kochkarite (PbBi4Te7) (P-3m1): calculated and measured properties

Electron mass
- calculated, PBE+D3(BJ): 0.108 m_e
- calculated, GLLB-SC: 0.139 m_e
- experiment: 0.29 m_e (effective carrier mass, strongly degenerate n-type, plasma edge reflectivity)

Band gap
- calculated, optB86b-vdW: 0.32 eV
- calculated, HSE06+D3: 0.68 eV
- calculated, PBE+D3(BJ): 0.34 eV
- calculated, PBE+D3: 0.33 eV
- calculated, LDA: 0.28 eV
- calculated, revPBE+D3: 0.35 eV
- experiment: 0.2 eV

Formation energy
- calculated, HSE06+D3: -0.287 eV/atom
- experiment: -253 kJ/mol, or -0.2185 eV/atom (formation enthalpy, 298 K)
- experiment: -223 kJ/mol, or -0.193 eV/atom (formation enthalpy)

Lattice thermal conductivity at 300 K
- calculated, Boltzmann equation in r2SCAN+rVV10: 1.2 W/(m K)
- experiment: 1.71 W/(m K) (thermal conductivity, in the basal plane, 295 K, less the electrons' part, phonon part of the measured thermal conductivity)
- experiment: 0.52 W/(m K) (thermal conductivity, along c, 295 K, less the electrons' part, phonon part of the measured thermal conductivity)

Lattice constant c
- calculated, PBE+D3(BJ): 23.82 Å
- experiment: 23.876 Å (trigonal, XRD)
- experiment: 23.879 Å (powder, X-ray diffraction)

Density
- calculated, HSE06+D3: 8.27 g/cm³
- calculated, PBE+D3(BJ): 7.975 g/cm³
- experiment: 7.91 g/cm³ (trigonal, X-ray density)